Computed values

V3W (Fm-3m, no. 225) by DFT-HSE06 -> volume per atom 13.7 Å³ per atom
SrGeN2 (I-42d, no. 122) by PET-OMat-S+D3(BJ) (machine-learned potential) -> volume per atom 14.3 Å³ per atom
PdIr7Si4 (I-42m) by DFT-HSE06 -> volume per atom 14.6 Å³ per atom
OsGa2 (I4/mmm, no. 139) by DFT-r2SCAN -> volume per atom 14.1 Å³ per atom
Nb2TiSnS8 (P-1, no. 2) by vdW-DF -> volume per atom 23.2 Å³ per atom
Sn4Ge7Pb (P3m1, no. 156) by DFT-r2SCAN -> volume per atom 28.3 Å³ per atom
TlCl2Br (Cm), at 3 GPa by rVV10 -> volume per atom 26.3 Å³ per atom
Na2LiSbSe4 (I-4, no. 82) by PET-OMat-S (machine-learned potential) -> volume per atom 28.9 Å³ per atom
La2Ni3Ga (P-6m2, no. 187) by r²SCAN+SOC -> volume per atom 20.2 Å³ per atom
CaPdRuGe2 (I-4m2, no. 119) by DFT-HSE06 -> volume per atom 18.1 Å³ per atom
molybdenum, +1.6% biaxial strain in the (110) plane by DFT-r2SCAN -> volume per atom 15.9 Å³ per atom; vs experiment: unstrained Mo (Im-3m): volume = 15.59 Å³/atom (diffraction)
LaInS2 (R-3m, no. 166) by DFT-PBEsol -> volume per atom 32.7 Å³ per atom
gallium sesquisulfide (Cmc21, no. 36) by r²SCAN+D3(BJ)-ATM -> volume per atom 20.1 Å³ per atom; vs experiment: Ga2S3 (Cc): volume = 21.34 Å³/atom (294 K, diffraction)
SrZn2GaSi (I4mm, no. 107), +2.4% uniaxial strain along [100] by r²SCAN+D4 -> volume per atom 19.5 Å³ per atom
ordered Ge0.5Sn0.5S0.75Se0.25 (Cm, no. 8) by DFT-HSE06 (remark: doubtful: it relaxed to a cell whose proportions differ from the given one's by over 8%) -> volume per atom 24.0 Å³ per atom
NbTiMo2 (F-43m, no. 216) by DFT-PBEsol -> volume per atom 15.8 Å³ per atom
Mg2PbSnS4 (P2/m) by DFT-PBEsol -> volume per atom 21.2 Å³ per atom
AuCu5 (P-62m, no. 189) by DFT-r2SCAN -> volume per atom 12.6 Å³ per atom
Mg4YSc3Ir2 (Amm2, no. 38), -1.5% biaxial strain in the (010) plane by DFT-r2SCAN -> volume per atom 21.3 Å³ per atom
ordered Ga0.8Al0.2Sb (Imm2, no. 44) by DFT-HSE06 -> volume per atom 29.0 Å³ per atom
V3P (Pm-3n, no. 223) by optB88-vdW -> volume per atom 12.4 Å³ per atom
NiAu (P4/nmm, no. 129) by EAM (force field) -> volume per atom 14.0 Å³ per atom
ordered Mg0.25Cd0.5Hg0.25Te (Pm, no. 6) by DFT-r2SCAN -> volume per atom 34.9 Å³ per atom
ordered Ba0.5Sr0.5PdGaSn2 (Amm2, no. 38) by r²SCAN+rVV10 -> volume per atom 24.4 Å³ per atom
ordered Zr0.5Ti0.5Si (Amm2, no. 38) by r²SCAN+D3(BJ)+SOC -> volume per atom 16.0 Å³ per atom
TiAgCu4 (F-43m) by DFT-r2SCAN -> volume per atom 13.2 Å³ per atom
BaRh2In (R-3m, no. 166) by MS-PBEl -> volume per atom 26.1 Å³ per atom
Tl2SBr2Cl4 (I4/mmm, no. 139) by PET-OMAD-S (machine-learned potential) -> volume per atom 25.9 Å³ per atom
C2H6Zn (P21/c), at 1 GPa by rVV10 -> volume per atom 8.9 Å³ per atom
WCoPt (Imm2, no. 44), +2% uniaxial strain along [010] by PET-OMat-S (machine-learned potential) -> volume per atom 14.0 Å³ per atom
Ti2Mo2CN (Imm2, no. 44) by DFT (LDA) -> volume per atom 12.0 Å³ per atom
Ca2MgTe3 (P-3m1) by WC -> volume per atom 29.4 Å³ per atom